Crystal & Space group & Case & Theory & Remark & Result & measured \\
\hline
LaLu3O4F4 & Imm2 & - & DD-PBE0+SOC & - & calculated minimum direct band gap 5.246 eV & - \\
Ag5BrI4 & I4/mmm & +2% equibiaxial strain in (110) & CHGNet 0.3.0+D3(BJ) (machine-learned potential) & - & mean atomic volume 27.2 Å^3/atom & - \\
Cu2InAlSe4 & I-4 & +1.5% biaxial strain in the (001) plane, other dimensions held & DFT (PBEsol) & - & strain energy per atom 4.462 meV/atom; mean in-plane stress σ_∥ (positive = tensile) 2.037 GPa & - \\
AlBP2 & P3m1 & on the lattice of GaBP2 & DFT (r2SCAN) & - & lowest q = 0 optical phonon frequency ν_opt (minus sign if imaginary) 84.43 cm-1 & - \\
chromium disilicide & Fddd & - & GAM & - & bulk modulus 277 GPa & CrSi2 (P6222): bulk modulus = 172 GPa (single crystal) \\
In3Ga4P6As & R3m & -1.5% equibiaxial strain in (0001) & GFN1-xTB (tight binding) & - & strain energy per atom 4.619 meV/atom; mean in-plane stress σ_∥ (positive = tensile) -2.114 GPa & - \\
Al5P3As2 & Cm & at 2 gigapascals & DFT (PBEsol) & - & mean atomic volume 20.9 Å^3/atom & - \\
Zn2Al2S2Se3 & P-3m1 & - & DFT (LDA) & without LO-TO splitting & highest phonon wavenumber at q = 0 (without LO–TO splitting) 559 cm-1 & - \\